Calculated properties

[HSE06 hybrid DFT] monoclinic uranyl pyrovanadate (U2V2O11) (No. 14) (remark: without LO-TO splitting): highest phonon wavenumber at q = 0 (without LO–TO splitting) = 1039 cm^-1
[PBE0] triclinic Ba3SrLa8F32 (No. 1) (remark: without LO-TO splitting): highest phonon wavenumber at q = 0 (without LO–TO splitting) = 436 cm^-1
[r2SCAN meta-GGA] monoclinic TbMg4O(BO3)3 (No. 8) (remark: without LO-TO splitting): highest phonon wavenumber at q = 0 (without LO–TO splitting) = 1429 cm^-1
[r2SCAN meta-GGA] trigonal SrZrTeO6 (No. 149) (remark: without LO-TO splitting): highest phonon wavenumber at q = 0 (without LO–TO splitting) = 695 cm^-1
[r2SCAN meta-GGA] Cd2SnO4 (Pbam) (remark: without LO-TO splitting): highest phonon wavenumber at q = 0 (without LO–TO splitting) = 610 cm^-1
[HSE06 hybrid DFT] monoclinic Sc2GeO5 (No. 15) (remark: without LO-TO splitting): highest phonon wavenumber at q = 0 (without LO–TO splitting) = 858 cm^-1
[r2SCAN meta-GGA] Ruddlesden-Popper Ba2SnO4 (I4/mmm) (remark: without LO-TO splitting): highest phonon wavenumber at q = 0 (without LO–TO splitting) = 605 cm^-1
[r2SCAN meta-GGA] gamma-Ca2SiO4 (Pnma) (remark: without LO-TO splitting): highest phonon wavenumber at q = 0 (without LO–TO splitting) = 935 cm^-1
[HSE06 hybrid DFT] monoclinic Hg3Mo2O9 (No. 11) (remark: without LO-TO splitting): highest phonon wavenumber at q = 0 (without LO–TO splitting) = 1000 cm^-1
[r2SCAN meta-GGA] triclinic bismuth orthoniobate (remark: without LO-TO splitting): highest phonon wavenumber at q = 0 (without LO–TO splitting) = 884 cm^-1 [observed: highest zone-centre phonon = 900 cm⁻¹ (powder, Raman scattering at room temperature)]
[r2SCAN meta-GGA] rutile tin(IV) oxide (remark: without LO-TO splitting): highest phonon wavenumber at q = 0 (without LO–TO splitting) = 764 cm^-1 [observed: highest zone-centre phonon = 776 cm⁻¹ (rutile, single crystal, B2g, Raman)]
[r2SCAN meta-GGA] monoclinic Zn3Mo2O9 (No. 11) (remark: without LO-TO splitting): highest phonon wavenumber at q = 0 (without LO–TO splitting) = 975 cm^-1